{"compound": "Al₂N₄ScY", "space_group": "#99", "method": "DFT-LDA", "heat of formation [eV/atom]": -1.70}
{"compound": "Ni₂ScSi₂", "space_group": "#139", "method": "DFT (PBEsol)", "lowest zone-center optical phonon frequency (negative if imaginary) [cm⁻¹]": 171.9}
{"compound": "dolomite-type CdMgC2O6", "space_group": "R-3", "method": "DFT (PBEsol)", "remark": "without LO-TO splitting", "highest optical phonon frequency at Γ [cm⁻¹]": 1422}
{"compound": "ZrS (zirconium monosulfide)", "space_group": "#129", "method": "r2SCAN meta-GGA", "bulk resistivity × MFP, basal plane [10⁻¹⁶ Ω m²]": 6.761, "ρλ along the c-axis [10⁻¹⁶ Ω m²]": 22.31}
{"compound": "Ba4TeSe3", "space_group": "Pm-3m", "method": "PET-OMAD-S (machine-learned potential)", "volume [Å^3/atom]": 37.1}
{"compound": "Au (gold)", "space_group": "#225", "system": "under an applied pressure of 4.5 GPa", "method": "DFT (PBEsol)", "average DOS within approximately ±0.2 eV of the Fermi level [states/eV per atom]": 0.279, "average Fermi velocity [10⁵ m/s]": 13.50, "Hill-averaged shear modulus GH [GPa]": 29.08, "Hill-averaged Young's modulus [GPa]": 83.26, "elastic stiffness c11 [GPa]": 222.8, "elastic stiffness c12 [GPa]": 191.8, "experiment": "Au (Fm-3m) at ambient pressure: C11 = 192.44 GPa (single crystal, 296.5 K); Au (fcc, Fm-3m) at ambient pressure: shear modulus = 28 GPa (293 K), Young's modulus = 81 GPa, C12 = 157 GPa (single crystal, 298 K)"}
{"compound": "S₂TlY", "space_group": "#166", "method": "GLLB-SC", "hole effective mass (harmonic mean over directions) [mₑ]": 0.353}
{"compound": "AlN₂Y", "space_group": "#156", "system": "(0001) biaxial strain, ε = +3%", "method": "MACE-MPA-0+D3(BJ) (machine-learned potential)", "volume [Å^3/atom]": 14.5}
{"compound": "cubic gallium phosphide", "method": "GLLB-SC", "conduction-band effective mass [mₑ]": 0.32, "experiment": "electron mass = 0.35 m_e (298 K)"}
{"compound": "fergusonite LaNbO4", "space_group": "C2/c", "method": "SevenNet-0 (machine-learned potential)", "remark": "doubtful", "heat of formation [eV/atom]": -3.14}
{"compound": "3R-CuO₂Rh", "method": "DFT (PBEsol)", "remark": "doubtful", "κl,avg (300 K) [W/m-K]": 62.70, "phonon thermal conductivity perpendicular to the c-axis at 300 K [W/m-K]": 64.46, "phonon thermal conductivity along the c-axis at 300 K [W/m-K]": 59.18, "average lattice thermal conductivity of the isotopically pure crystal at 300 K [W/m-K]": 64.14}
{"compound": "alpha-gallium oxide", "space_group": "#167", "system": "under an applied pressure of 3 GPa", "method": "HSE06@PBE", "computed energy band gap [eV]": 4.57, "experiment": "Ga2O3 (α, corundum, R-3c) at ambient pressure: band gap = 5.1 eV"}
{"compound": "B2 OsTi", "method": "r2SCAN meta-GGA", "λ": 0.082, "conduction-electron mean free path at 300 K [nm]": 59.76}
{"compound": "LuO₃Y", "space_group": "#156", "method": "DFT (PBEsol)", "calculated density [g cm⁻³]": 8.023, "nearest-neighbor distance averaged over all atoms [Å]": 2.233, "a-axis length [Å]": 3.601, "length of lattice vector c [Å]": 5.748, "average Lu-site bond length (7 nearest neighbors) [Å]": 2.329}
{"compound": "AuCu3-type In₃Sc", "method": "PET-OMAD-S (machine-learned potential)", "remark": "without LO-TO splitting", "highest optical phonon frequency at Γ [cm⁻¹]": 185}
{"compound": "CGeTi₂ MAX phase", "system": "uniaxial strain ∥ [0001]: +1.5%, transverse dimensions constant", "method": "DFT (PBEsol)", "intrinsic resistivity at 300 K [micro-ohm cm]": 16.6, "experiment": "unstrained CGeTi2 (211 MAX phase, P63/mmc): resistivity = 30 μΩ cm (300 K)"}
{"compound": "zinc-blende ZnS", "method": "PET-OMAD-S (machine-learned potential)", "volume [Å^3/atom]": 19.2, "experiment": "volume = 19.84 Å³/atom (diffraction)"}
{"compound": "rutile ruthenium dioxide", "system": "+0.75% [110] uniaxial strain", "method": "DFT (PBE)", "average DOS within approximately ±0.2 eV of the Fermi level [states/eV per atom]": 0.568, "elastic strain energy [meV per atom]": 0.811, "σ (uniaxial, tension positive) [GPa]": 3.045}
{"compound": "cubic strontium fluoride", "space_group": "#225", "system": "under an applied pressure of 15 GPa", "method": "GW (G0W0@PBE)", "computed energy band gap [eV]": 11.01}
{"compound": "NbMo2CN2", "space_group": "P-6m2", "method": "r2SCAN meta-GGA", "average DOS within approximately ±0.2 eV of the Fermi level [states/eV per atom]": 0.283, "Hill-averaged shear modulus GH [GPa]": 241.2, "Hill-averaged Young's modulus [GPa]": 590.6, "elastic stiffness c11 [GPa]": 662.3, "elastic stiffness c12 [GPa]": 185.3, "elastic stiffness c13 [GPa]": 174.0}
{"compound": "CaCN₂ (calcium cyanamide)", "space_group": "#166", "system": "+1.6% biaxial (0001) strain at constant perpendicular cell length", "method": "r2SCAN meta-GGA", "computed energy band gap [eV]": 3.88}
{"compound": "zinc-blende CdSe", "space_group": "F-43m", "method": "GW (G0W0@PBEsol)", "computed minimum direct band gap [eV]": 1.209, "experiment": "band gap = 1.7 eV (sphalerite, 300 K, direct)"}
{"compound": "Co₄HfSi₄Zr", "space_group": "#65", "method": "DFT-LDA", "volume [Å^3/atom]": 12.7}
{"compound": "AlNZr₂ MAX phase", "method": "DFT (PBE)", "average DOS within approximately ±0.2 eV of the Fermi level [states/eV per atom]": 0.374}
{"compound": "cubic rhenium trioxide", "system": "-0.75% [110] uniaxial strain", "method": "DFT (PBEsol)", "average Fermi velocity [10⁵ m/s]": 8.748, "Drude plasma energy ħω_p averaged over directions [eV]": 5.850, "orientation-averaged ρλ product [10⁻¹⁶ Ω m²]": 12.86, "elastic strain energy [meV per atom]": 0.517, "σ (uniaxial, tension positive) [GPa]": -1.746, "experiment": "unstrained ReO3 (Pm-3m): plasma energy = 5.5 eV"}
{"compound": "rock-salt hafnium nitride", "method": "r2SCAN meta-GGA", "average DOS within approximately ±0.4 eV of the Fermi level [states/eV per atom]": 0.294, "Drude plasma energy ħω_p averaged over directions [eV]": 9.344, "orientation-averaged ρλ product [10⁻¹⁶ Ω m²]": 6.581, "experiment": "HfN (Fm-3m): plasma energy = 7.3 eV (film, 295 K, Drude-Lorentz fit to published optical spectra)"}
{"compound": "gamma-magnesium silver antimonide", "system": "under an applied pressure of 3 GPa", "method": "DFT (PBEsol)", "average DOS within approximately ±0.2 eV of the Fermi level [states/eV per atom]": 0.152, "average Fermi velocity [10⁵ m/s]": 7.216, "Hill-averaged shear modulus GH [GPa]": 24.63, "Hill-averaged Young's modulus [GPa]": 67.13, "elastic stiffness c11 [GPa]": 98.51, "elastic stiffness c12 [GPa]": 72.90, "experiment": "MgAgSb (I-4c2): Young's modulus = 55 GPa (polycrystal, nanostructure, indentation)"}
{"compound": "CuInPd₂", "space_group": "#187", "method": "DFT (PBEsol)", "computed energy band gap [eV]": 0.00}
{"compound": "B2 PtSc", "method": "r2SCAN meta-GGA", "average DOS within approximately ±0.2 eV of the Fermi level [states/eV per atom]": 0.517, "average Fermi velocity [10⁵ m/s]": 8.469, "Drude plasma energy ħω_p averaged over directions [eV]": 7.461, "orientation-averaged ρλ product [10⁻¹⁶ Ω m²]": 7.503}
{"compound": "half-Heusler TiPtSn", "space_group": "F-43m", "method": "DFT (PBEsol)", "volume [Å^3/atom]": 19.4, "experiment": "volume = 19.48 Å³/atom (diffraction)"}
{"compound": "wurtzite AlN", "space_group": "P63mc", "system": "at 5 GPa", "method": "GW (G0W0@PBE)", "computed energy band gap [eV]": 5.88, "experiment": "AlN (wurtzite, P63mc) at ambient pressure: band gap = 6.0 eV (300 K)"}
{"compound": "C₄Hf₃Nb", "space_group": "#221", "method": "DFT (PBEsol)", "Hill-averaged shear modulus GH [GPa]": 206.5, "Hill-averaged Young's modulus [GPa]": 494.8, "highest Gamma-point phonon wavenumber of the calculated cell [cm⁻¹]": 598.6, "excess enthalpy over a mechanical mixture of Fm3̄m HfC and Fm3̄m NbC [meV per atom]": -9.225, "νH": 0.198, "polycrystalline longitudinal elastic wave velocity vl [km s⁻¹]": 6.808}